Computed values

LDA run on Sb2SeTe2 (space group P21/m), sheet, 3 layers finished: calculated Eg (direct) = 0.345 eV; vs measured: bulk Sb2SeTe2 (alloy, R-3m): band gap 0.42 eV (98 K, FTIR)